{"formula": "B2 CdSc", "sg": "Pm-3m, no. 221", "xc": "WC", "D(E) averaged from about 0.2 eV below to about 0.2 eV above EF [states/eV per atom]": 1.057, "mean Fermi velocity ⟨vF⟩ [10⁵ m/s]": 3.343}
{"formula": "TiHfN2", "sg": "Pmmn, no. 59", "xc": "RPBE", "D(E) averaged from about 0.4 eV below to about 0.4 eV above EF [states/eV per atom]": 0.336}
{"formula": "α-GeSe", "sg": "Pnma", "case": "sheet, 2 layers", "measured": "GeSe (Pnma): band gap 1.26 eV (nanostructure, 4 layers, diffuse reflectance)", "xc": "PBE0@PBE", "calculated band gap Eg [eV]": 2.1}
{"formula": "InSbSeTe2", "sg": "R3m, no. 160", "case": "two-dimensional crystal, 1L", "xc": "PBE+D3(BJ)", "calculated lowest direct bandgap [eV]": 0.850}
{"formula": "Co2GeSi(100) slab", "sg": "P2_1, no. 4", "case": "13.5 Å thin film", "xc": "DFT-PBE", "remark": "doubtful: it includes the strain energy of another functional's geometry", "surface energy per unit area [J/m^2]": 1.4}
{"formula": "BiSbSe2Te", "sg": "R-3m, no. 166", "case": "two-dimensional crystal, 1L", "xc": "PBE+D3(BJ)", "electron affinity χ [eV]": 4.7}
{"formula": "α-cristobalite SiO2", "sg": "P41212", "measured": "a = 4.971, c = 6.918 Å (tetragonal)", "xc": "DFT-PBEsol", "a-axis length [Å]": 5.014}
{"formula": "RbKCl2", "sg": "P4/mmm", "case": "(110) surface, 19.7 Å film", "xc": "HSE06@PBE", "calculated band gap Eg [eV]": 6.0}
{"formula": "MnCoFeNi5", "sg": "P4/mmm", "xc": "DFT-PBE", "D(E) averaged from about 0.4 eV below to about 0.4 eV above EF [states/eV per atom]": 1.219, "spin polarization ratio near the Fermi energy [%]": -46.69, "maximum site-projected spin moment [μ_B]": 2.954}
{"formula": "chromic bromide", "sg": "R-3, no. 148", "case": "Br_i⁰ center, 32-atom supercell", "xc": "DFT (LDA)", "net spin magnetisation per cell [μ_B]": 23, "maximum site-projected spin moment [μ_B]": 3.173}
{"formula": "InPN2", "sg": "P3m1, no. 156", "case": "two-dimensional crystal, 1L", "xc": "PBE+D3(BJ)", "remark": "doubtful", "WF [eV]": 4.8}
{"formula": "boron monophosphide", "sg": "P6_3/mmc, no. 194", "case": "two-dimensional crystal, 2 monolayers", "xc": "vdW-DF-cx", "ionization potential (IP) [eV]": 5.3}